DFT results

CdGa2Se4 (C2) was studied in PET-OMat-S+D3(BJ) (machine-learned potential), where its atomic volume equals 25.6 Å3/atom. Experiment gives CdGa2Se4 (I-4) a volume of 25.28 Å³/atom (diffraction).